Simulation summary

When SnCdF6 (#123) is calculated with HSE06 hybrid DFT (remark: doubtful: the run may have ended in a false, metastable or unconverged electronic or spin state), the calculated band gap Eg is 0.16 eV.

When a (110)-oriented SnGe2Se2Te surface (#36) (film 17.1 angstroms in thickness) is calculated with DFT (PBEsol), the electron affinity χ is 3.76 eV.

When a neutral missing Ca atom (v_Ca) (4-fold site) in TaCa5N4F2 (#38) (periodic cell with 36 atoms) is calculated with r2SCAN+SOC (remark: doubtful: a missing or small moment may come from starting with too little spin, or none), the mean density of states in a window of roughly ±0.4 eV centred on EF is 0.081 states/eV per atom.

When FeSc5 (#2) is calculated with DFT-LDA, the mean density of states in a window of roughly ±0.4 eV centred on EF is 1.277 states/eV per atom.

When Sn2Co2AgNi3 (#6) is calculated with DFT (PBEsol), the mean density of states in a window of roughly ±0.4 eV centred on EF is 1.012 states/eV per atom, the DOS spin polarization near EF is -40.32 % and the max. atomic spin moment ms is 1.024 Bohr magnetons.

We ran r2SCAN-L on Fe2STe (#99) and found that its mean density of states in a window of roughly ±0.4 eV centred on EF is 0.768 states/eV per atom.

When TiZrBa2O6 (#225) is calculated with HSE06 hybrid DFT, the calculated widest band gap in the vicinity of the Fermi level is 3.892 eV and the calculated highest occupied to lowest unoccupied eigenvalue gap is 3.892 eV. When TiZrBa2O6 (alloy, Pm-3m) is measured, the band gap is 3.3 eV (diffuse reflectance).

We ran DFT (PBEsol) on a (100) film of Ir2TbGe2 (roughly 8 Å in thickness, outermost Ir sites occupied by Pt) and found that its work function is 4.31 eV.

We ran r2SCAN meta-GGA on Pb5Sn3S4Se4 (Pmm2) and found that its ΔHf is -0.57 eV per atom.

When a (100)-oriented Al3Ga2As3Sb2 surface (#119) (film 6.2 angstroms in thickness) is calculated with HSE06 hybrid DFT, the calculated minimum vertical band gap is 1.010 eV.

We ran HSEsol on AgPtLa2Mg4 (#38) and found that its calculated band gap Eg is 0.00 eV.

When a neutral Co vacancy in SmCoIn5 (P4/mmm) (28-atom cell) is calculated with DFT (PBEsol) (remark: not the ground state), the average nearest-neighbor outward relaxation at the defect site is -0.003 angstrom and the maximum host-atom displacement is 0.007 angstrom.

When a neutral missing Se atom (v_Se) (next to 1 Cd, 1 Hg and 2 Pb) in Hg2Cd2PbSe5 (#1) (30 atoms per supercell, pure elements as reference) is calculated with DFT (PBEsol), the energy of formation is 1.17 eV.

When SnZnGeO5 (#15) is calculated with SG4 (remark: doubtful), the hole effective mass (harmonic mean over directions) is 1.564 m0.

When Al-site Cd (Cd_Al) in AlY4S3 (#65) (1-in-4 replacement) is calculated with DFT (PBEsol), the mean density of states in a window of roughly ±0.4 eV centred on EF is 0.407 states/eV per atom.

We ran r2SCAN meta-GGA on a neutral Sc vacancy (site 1 of 5) in Sc7AlN8 (P2/m) (32-atom cell) (remark: doubtful: the moment doesn't fit the electron count, so bands are partly filled on this k-mesh) and found that its cell spin magnetic moment is 1.342 Bohr magnetons and its max. atomic spin moment ms is 0.290 Bohr magnetons.

We ran r2SCAN meta-GGA on neutral Ge on the Pd site (Ge_Pd) (site 2 of 4) in Pd9Zr2Ge (#123) (periodic cell with 24 atoms) and found that its average nearest-neighbor outward relaxation at the defect site is 0.014 angstrom and its maximum host-atom displacement is 0.083 angstrom.

When SrBaO2 (#65) is calculated with evGW0@r2SCAN, the calculated band gap Eg is 3.32 eV.

We ran HSE12 on Cd12Be3As2Se13 (#1) (near configuration) (remark: doubtful: it includes the strain energy of another functional's geometry) and found that its binding energy Eb of the defect pair (negative for attraction) is -1.319 eV.

When a (10-11)-oriented La2Sr surface (#164) (film 18.6 angstroms in thickness) is calculated with HSE06 hybrid DFT (remark: doubtful: it includes the strain energy of another functional's geometry), the surface energy γ is 0.60 J/m^2.

When TiMoAlN (P63mc) is calculated with HSEsol, the mean density of states in a window of roughly ±0.4 eV centred on EF is 0.435 states/eV per atom.

We ran DFT (PBEsol) on In-site Mg (Mg_In) (4-fold site) in Sn3Au3CuIn2 (#156) (1-in-8 replacement) and found that its mean density of states in a window of roughly ±0.4 eV centred on EF is 0.351 states/eV per atom.

We ran r2SCAN meta-GGA on a (001)-oriented NbZrSb surface (#139) (film 14.9 angstroms in thickness) and found that its calculated band gap Eg is 0.00 eV.

We ran r2SCAN meta-GGA on Cd6Se4TeS (C222) and found that its calculated band gap Eg is 1.03 eV.